Calculations on ScPdP (scandium palladium phosphide) [#216] with DFT (PBEsol) (remark: without LO-TO splitting) yield a highest optical phonon frequency at Γ of 266 cm⁻¹.
In experiments on unstrained NiMoO4 (P2/c), the highest zone-centre phonon is 852 cm⁻¹ (polycrystal, 295 K, Raman spectroscopy). With DFT (r2SCAN), we obtain for wolframite-type NiMoO₄ (under biaxial strain of -2% in the (001) plane) (remark: not the ground state; without LO-TO splitting) a highest optical phonon frequency at Γ of 851 cm⁻¹.
With DFT (PBEsol), we obtain for LaAuGa6 [P4/mmm] (+1% biaxial strain in the (100) plane) (remark: without LO-TO splitting) a highest optical phonon frequency at Γ of 251 cm⁻¹.
With DFT (r2SCAN), we obtain for Na₄Be₄AsP₃ [#107] (at a pressure of 9 GPa) (remark: without LO-TO splitting) a highest optical phonon frequency at Γ of 640 cm⁻¹.
With GFN1-xTB (tight binding), we obtain for omega-Nb [#191] (under uniaxial strain of +1.5% in the [11̄00] direction) (remark: without LO-TO splitting) a highest optical phonon frequency at Γ of 143 cm⁻¹.
With DFT (PBEsol), we obtain for TiNbMo4 [F-43m] (remark: without LO-TO splitting) a highest optical phonon frequency at Γ of 372 cm⁻¹.
Calculations on NaAuS₂ (sodium gold sulfide) [#12] with PET-OMAD-S (machine-learned potential) (remark: without LO-TO splitting) yield a highest optical phonon frequency at Γ of 326 cm⁻¹.
Calculations on the Pd-Ni-Ga compound PdNi₂Ga [#123] with DFT (PBEsol) (remark: without LO-TO splitting) yield a highest optical phonon frequency at Γ of 267 cm⁻¹.
Calculations on the Y-Pt-Ni compound Y₃PtNi₂ [#123] with hybrid DFT (HSE06) (remark: without LO-TO splitting) yield a highest optical phonon frequency at Γ of 179 cm⁻¹.
With GFN1-xTB (tight binding), we obtain for ordered Si₀.₅Ge₀.₂₅Sn₀.₂₅ [#8] (under uniaxial strain of -1% in the [010] direction) (remark: without LO-TO splitting) a highest optical phonon frequency at Γ of 473 cm⁻¹.
In experiments on NbAs2 (monoclinic, C2/m), the highest zone-centre phonon is 300 cm⁻¹ (single crystal, 10 K, polarized Raman scattering). With DFT (PBEsol), we obtain for NbAs₂ (niobium arsenide) [#181] (remark: without LO-TO splitting) a highest optical phonon frequency at Γ of 206 cm⁻¹.
With DFT (PBEsol), we obtain for MgSe₂ (magnesium selenide) [#166] (remark: without LO-TO splitting) a highest optical phonon frequency at Γ of 276 cm⁻¹.
With DFT (r2SCAN), we obtain for MgTlAlSeTe₃ [#1] (remark: without LO-TO splitting) a highest optical phonon frequency at Γ of 338 cm⁻¹.
Calculations on Co₄Si (cobalt silicide) [#87] with DFT (r2SCAN) (remark: without LO-TO splitting) yield a highest optical phonon frequency at Γ of 329 cm⁻¹.
With hybrid DFT (HSE06), we obtain for K₂PbHfTe₄ (potassium lead hafnium telluride) [#10] (remark: without LO-TO splitting) a highest optical phonon frequency at Γ of 144 cm⁻¹.
Calculations on Ba₂MgCdZn₂Se₆ [#12] with DFT (r2SCAN) (remark: without LO-TO splitting) yield a highest optical phonon frequency at Γ of 244 cm⁻¹.
Calculations on Sc₂SnP (scandium tin phosphide) [#166] with DFT (r2SCAN) (remark: without LO-TO splitting) yield a highest optical phonon frequency at Γ of 359 cm⁻¹.
With DFT (r2SCAN), we obtain for Ba₃SiO [#74] (at a pressure of 1.5 GPa) (remark: without LO-TO splitting) a highest optical phonon frequency at Γ of 326 cm⁻¹.
Calculations on Cs₂TaNbO₆ (cesium tantalum niobium oxide) [#44] with MACE-MPA-0 (machine-learned potential) (remark: without LO-TO splitting) yield a highest optical phonon frequency at Γ of 856 cm⁻¹.
Calculations on the Ba-Cd-Cu compound Ba₂CdCu [#160] (with the lattice vectors of Ba₂AgCu) with DFT (PBEsol) (remark: without LO-TO splitting) yield a highest optical phonon frequency at Γ of 164 cm⁻¹.
With DFT (PBEsol), we obtain for CuNbGe [I4/mmm] (remark: without LO-TO splitting) a highest optical phonon frequency at Γ of 278 cm⁻¹.
Calculations on InGa3Te3Se [P3m1] (+1.5% biaxial strain in the (0001) plane) with rVV10 (remark: without LO-TO splitting) yield a highest optical phonon frequency at Γ of 261 cm⁻¹.
With PET-OMat-S (machine-learned potential), we obtain for the Ti-Au compound Ti₂Au [#140] (remark: without LO-TO splitting) a highest optical phonon frequency at Γ of 253 cm⁻¹.
With AM05, we obtain for pyrite-type MgO₂ (under uniaxial strain of -1.5% in the [001] direction) (remark: without LO-TO splitting) a highest optical phonon frequency at Γ of 918 cm⁻¹.
With hybrid DFT (HSE06), we obtain for the Mo-Pt-Au compound MoPt₂Au [#123] (remark: without LO-TO splitting) a highest optical phonon frequency at Γ of 231 cm⁻¹.
Calculations on La₆LuScO₂ (lanthanum lutetium scandium oxide) [#225] (under biaxial strain of -1% in the (001) plane) with hybrid DFT (HSE06) (remark: without LO-TO splitting) yield a highest optical phonon frequency at Γ of 311 cm⁻¹.
Measurements on ZnIn2Te4 (I-4) find a highest zone-centre phonon of 171 cm⁻¹ (far-infrared reflectivity). With rVV10, we obtain for ZnIn₂Te₄ (zinc indium telluride) [#160] (remark: without LO-TO splitting) a highest optical phonon frequency at Γ of 177 cm⁻¹.
Calculations on SnGe2Si7 [R3m] with DFT (PBEsol) (remark: without LO-TO splitting) yield a highest optical phonon frequency at Γ of 484 cm⁻¹.
With DFT (LDA), we obtain for C₂INO [#2] (at a pressure of 8 GPa) (remark: doubtful: it relaxed to a cell whose proportions differ from the given one's by over 8%; without LO-TO splitting) a highest optical phonon frequency at Γ of 2209 cm⁻¹.
With DFT (PBEsol), we obtain for the La-Rh-Pt compound LaRhPt [#74] (remark: without LO-TO splitting) a highest optical phonon frequency at Γ of 235 cm⁻¹.
With DFT (r2SCAN), we obtain for the Au-Cu compound Au₇Cu [#69] (remark: without LO-TO splitting) a highest optical phonon frequency at Γ of 149 cm⁻¹.
With PBEsol+D3(BJ), we obtain for KAuCl₂ (potassium gold chloride) [#166] (remark: doubtful: it relaxed to a cell whose proportions differ from the given one's by over 8%; without LO-TO splitting) a highest optical phonon frequency at Γ of 340 cm⁻¹.